First-principles data

compound & space group & case & theory & remark & result & observed \\
\hline
S4 Se4 V1 W3 & P3m1 & - & PBE+D3(BJ) & - & E$_{form}$ -0.77 eV per atom & - \\
Cl2 O1 Ru1 & - & 2D slab, +2% biaxial strain in its plane & PBE & - & WF 5.83 eV & - \\
Ge1 Si1 V1 & Fdd2 & +1.5% uniaxial strain along [100] & PET-OMat-S (machine-learned potential) & - & elastic strain energy 2.272 meV/atom; σ (uniaxial, tension positive) 3.457 GPa & - \\
Sb2Ba2CuO6 & I4/mmm & - & MACE-MPA-0 (machine-learned potential) & - & cell volume per atom 17.2 Å3/atom & - \\
O5 Sn1 W1 & Pm & +1.8% shear strain between [100] and [010] & PBE & doubtful: the cells may differ in a second way, such as a distortion that only some of them made, so their differences needn't come from the stated change & directionally averaged hole effective mass (harmonic mean) 2.250 m_0; elastic strain energy -0.944 meV/atom & - \\
Ge4 Nb3 Sn1 & Pmm2 & - & PBEsol & - & ρ$_{calc}$ 7.188 g/cm³; average nearest-neighbor distance 2.623 Å; unit-cell parameter a 2.805 Å; unit cell dimension b 7.957 Å; lattice constant c 7.119 Å; mean distance d$_{avg}$ of the 4 nearest atoms from the Nb site 2.692 Å & - \\
S3 Sb2 & - & 2D slab, +4.8% uniaxial strain along a shortest lattice vector & MS2 & - & elastic strain energy 12.62 meV/atom; σ$_{2D}$ (uniaxial, tensile positive) 3.219 N/m & - \\
CaCd2ZnO4 & Cm & - & PBEsol & - & electron band mass 0.16 m_0 & - \\
ordered Sn$_{0.4375}$Ge$_{0.125}$Si$_{0.4375}$ & P3m1 & - & LDA & - & computed band-gap energy 0.00 eV & - \\
Al3 As1 N1 P1 & Imm2 & - & PET-OMAD-S (machine-learned potential) & - & B$_0$ 100 GPa & - \\
ordered Hf$_{0.25}$Ti$_{0.75}$O$_2$ & C222 & at 8 GPa & PET-MAD-S 1.6 (machine-learned potential) & - & cell volume per atom 11.5 Å3/atom & - \\
Al2NP & P3m1 & -1% biaxial strain in the (0001) plane & PBEsol & - & lattice strain Δd/d$_0$ of the (0001) planes 0.755 % & - \\
Co1 Hf10 Sb5 & I422 & - & PBE & - & maximum spin magnetic moment on a single atom 0.560 μ_B & - \\
Mg1 O3 Ti1 & I4/mcm & - & PBE & - & highest Γ-point phonon frequency of the simulation cell 859.8 cm-1 & - \\
S8 Ti5 & C2/m & +1.2% biaxial strain in the (001) plane & r2SCAN & - & longest S–neighbour distance in the first coordination sphere 2.510 Å; lattice strain Δd/d$_0$ of the (001) planes -0.563 % & - \\
Cd1 Cr1 Te2 & R3m & - & LDA & doubtful: it includes the strain energy of another functional's geometry & E$_{form}$ 0.13 eV per atom & - \\
Hf1 Pt1 S2 Se2 & P3m1 & - & HSE06 & - & computed band-gap energy 1.02 eV & - \\
C3 Ge1 Si4 & Amm2 & - & r2SCAN & - & longest Ge–neighbour distance in the first coordination sphere 2.221 Å & - \\
ordered AlP$_{0.625}$As$_{0.375}$ & Pm & - & GFN1-xTB (tight binding) & without LO-TO splitting & highest optical phonon frequency at Γ 414 cm-1 & - \\
Lu1 Ni4 P2 & P4$_2$/mnm & - & PBE & - & maximum spin magnetic moment on a single atom 0.000 μ_B & - \\
Cr1 Si1 & P2$_1$3 & +3% biaxial strain in the (001) plane & PET-OMAD-S (machine-learned potential) & - & elastic strain energy 21.27 meV/atom; ⟨σ$_∥$⟩ (tension positive) 9.349 GPa & - \\
Pb3 Si3 Sn2 & R3m & -2% biaxial strain in the (0001) plane & PBE & - & lattice strain Δd/d$_0$ of the (0001) planes 1.095 % & - \\
hexagonal La$_2$O$_3$ & - & - & LDA & - & average ε$_∞$ 4.840; n$_{avg}$ (long-wavelength limit, mean over directions) 2.200; birefringence Δn (n$_e$ − n$_o$) -0.015 & electronic permittivity 4 (refractive index squared), refractive index 2.03 (at 589 nm) \\
Cr2MoO9 & Cmmm & - & PBEsol & - & cell volume per atom 13.3 Å3/atom & - \\
Ga4Al3N7 & R3m & - & PET-OMat-S (machine-learned potential) & without LO-TO splitting & highest optical phonon frequency at Γ 778 cm-1 & - \\
Mn & Fm-3m & - & LDA & - & stiffness matrix element C44 197.3 GPa; VRH Poisson's ratio 0.306; aggregate compressional wave velocity V$_P$ 7.646 km/s; aggregate shear-wave velocity V$_S$ 4.039 km/s; Θ$_D$ (elastic) 621.9 K & Mn (A12, I-43m): transverse speed of sound 3280 m/s; Mn (I-43m): longitudinal speed of sound 5.56 km/s (298 K); Mn (cubic): Poisson's ratio 0.24; Mn (phase not stated): Debye temperature 410 K (low temperature limit) \\
α-MnTe & P6$_3$/mmc & - & PBE & - & unit-cell parameter a 4.087 Å; lattice constant c 6.406 Å; ρ$_{calc}$ 6.543 g/cm³; average nearest-neighbor distance 2.852 Å; shortest bond length from Mn to its first coordination sphere 2.852 Å; longest Mn–neighbour distance in the first coordination sphere 3.203 Å & a = 4.137, c = 6.717 Å (diffraction), density 6 g/cm³ (hexagonal, 298 K) \\
Cl6 Te1 Tl2 & Fm-3m & - & LDA & - & electron band mass 0.42 m_0 & - \\
C5 Ge3 Pb8 & Pm & at 10 GPa & PBEsol & - & D(E) averaged from about 0.4 eV below to about 0.4 eV above E$_F$ 0.334 states/eV per atom & - \\
cubic double perovskite Sr$_2$CrReO$_6$ & - & +1% biaxial strain in the (001) plane & PBE & doubtful & cell volume per atom 12.3 Å3/atom & - \\
Cd1 Co1 O2 & R3m & - & PBE & not the ground state & magnetization M 0.76 μB per atom & - \\
Cr1 O4 V1 & P-42$_1$m & +1.2% biaxial strain in the (100) plane & PET-OMat-S (machine-learned potential) & - & elastic strain energy 2.577 meV/atom; ⟨σ$_∥$⟩ (tension positive) 3.292 GPa & - \\